Computed values

compound, space group, method, average volume per atom [Å³/atom], experiment
ordered Zr₀.₂₅Ti₀.₇₅As, P3m1, r2SCAN, 18.1, -
Al₅Zn₂Ag₄La₂Ca, Immm, r2SCAN, 20.7, -
BaCsI₃, Pnma, r2SCAN, 50.8, -
(CH₇N₄)(N₂SO₂F₅), P1̄, r2SCAN+rVV10, 9.3, "volume 10.11 Å³/atom (293 K, diffraction)"